Computed values

| compound | symmetry | system | method | remark | result | measured |
|---|---|---|---|---|---|---|
| Li2SiO3 | Cmc21 | - | rev-vdW-DF2 | - | atomic volume 10.0 Å³/atom | volume = 9.83 Å³/atom (298 K, diffraction) |
| V3Cr3Ga2 | Pmm2 | - | PET-OMat-S (machine-learned potential) | - | atomic volume 12.9 Å³/atom | - |
| ZnSiO₃ | R32, no. 155 | - | PW91 | - | calculated Eg (direct) 3.692 eV | - |
| Nb3WO8 | Cmmm | at 12 GPa | r2SCAN | - | density of states within about 0.4 eV of the Fermi energy 0.400 states/eV per atom | - |
| hexagonal LiO | P6₃/mmc, no. 194 | +0.75% (0001) biaxial strain | PBEsol | without LO-TO splitting | highest phonon wavenumber at q = 0 (without LO–TO splitting) 829 cm⁻¹ | unstrained LiO (P63/mmc): highest zone-centre phonon = 790 cm⁻¹ (powder, Raman) |
| ordered Zr₀.₇₅Hf₀.₂₅O₂ | P4̄m2, no. 115 | -1% (001) biaxial strain | PBEsol | - | atomic volume 10.8 Å³/atom | - |
| In₂GaAlS₆ | Cm, no. 8 | - | SevenNet-0 (machine-learned potential) | - | lowest Γ-point phonon frequency excluding acoustic modes (imaginary reported as negative) 39.63 cm⁻¹ | - |
| TiTaNbRu₃ | Amm2, no. 38 | - | LDA | doubtful: it includes the strain energy of another functional's geometry | formation energy per atom -0.38 eV atom⁻¹ | - |
| GeSe | - | 2D slab | PBE | - | average nearest-neighbor distance ⟨dNN⟩ 2.541 Å; thickness t measured between outermost atomic centres 2.599 Å; length of lattice vector a 3.975 Å; cell length b 4.283 Å; mean distance between the selenium site and the 3 closest atoms 2.622 Å | - |
| In₂Sb₂S₃Te₃ | - | 2D slab | HSEsol | doubtful: the k-points may have missed a band edge, or a crossing of bands | ionization energy 5.35 eV | - |
| TiSi | Cmmm, no. 65 | [001] axis strained uniaxially by -0.8% | LDA | - | density of states within about 0.2 eV of the Fermi energy 0.550 states/eV per atom; energy difference ΔE with respect to the unstrained lattice 0.450 meV atom⁻¹; longitudinal stress in uniaxial tension (+) or compression (−) -1.359 GPa | - |
| ErGdAl₆ | R3m, no. 160 | - | PBE+U | - | atomic volume 19.6 Å³/atom | - |
| ordered Sc₀.₇₅Al₀.₂₅N | R3̄m, no. 166 | - | r2SCAN | - | atomic volume 10.6 Å³/atom | - |
| SrCaCu₂Se₄ | P4/mmm, no. 123 | - | PBE | - | atomic volume 24.5 Å³/atom | - |
| periclase (MgO) | - | (111) in-plane biaxial strain of +1.6%, no out-of-plane cell relaxation | PBE | without LO-TO splitting | highest phonon wavenumber at q = 0 (without LO–TO splitting) 343 cm⁻¹ | unstrained MgO (rocksalt, Fm-3m): highest zone-centre phonon = 396.5 cm⁻¹ (single crystal, 295 K, infrared reflectance) |
| ordered GaSb₀.₇₅P₀.₂₅ | P4̄3m, no. 215 | - | PBEsol | - | density of states within about 0.2 eV of the Fermi energy 0.018 states/eV per atom | - |